Computed values

tetragonal BaLi$_2$O$_4$Si (I$\bar{4}$2m), ε$_{biax}$ = -2% in the (100) plane / DFT-HSE06 / theoretical min. direct gap: 6.565 eV / median photon energy of the optical transitions: 12.82 eV
kyanite (Al$_2$O$_5$Si) / DD-r2SCANH / theoretical min. direct gap: 9.845 eV; vs lab value: band gap = 9.4 eV (kyanite, 300 K, normal-incidence specular reflectance)
monoclinic H$_8$NC$_3$Cl (P2$_1$/c), [010] axis strained uniaxially by +2.4% / vdW-DF3-opt2 / theoretical min. direct gap: 5.411 eV
Sr2Bi2O2Se3 (C2/m), +3% biaxial strain in the (001) plane / r2SCAN0 / theoretical min. direct gap: 2.556 eV
BaAt2 (P-3m1) / MVS / theoretical min. direct gap: 4.649 eV
trigonal MgSe$_2$Te$_4$Zn$_5$ (P3m1) / DFT-r2SCAN / theoretical min. direct gap: 1.249 eV
monoclinic Ag$_2$F$_{14}$Hf$_2$Zn (C2/m), at 2.5 GPa / DFT-HSE06 / theoretical min. direct gap: 1.435 eV
trigonal CsF$_6$LiZr (P312), biaxially strained by +3% in the (0001) plane, cell otherwise fixed / DSH / theoretical min. direct gap: 13.14 eV
Li2CdSiS2Se2 (Cc), -1.5% biaxial strain in the (001) plane / HSE12 / theoretical min. direct gap: 3.457 eV
HfS2I2 (P-1), on the lattice of HfSe2I2 / HSE06+D3 / theoretical min. direct gap: 2.432 eV
rhombohedral O$_{12}$Tl$_6$W (R$\bar{3}$), [11$\bar{2}$0]–[0001] shear strain: +6.75% / DFT-PBEsol / theoretical min. direct gap: 0.246 eV
tetradymite-type Bi$_2$SeTe$_2$ / rVV10 (remark: doubtful: the gap is so narrow that the bands may be crossed or inverted) / theoretical min. direct gap: 0.068 eV; vs lab value: band gap = 0.3 eV (kawazulite, rhombohedral tetradymite-type, single crystal, 295 K, infrared reflectance with Kramers-Kronig analysis)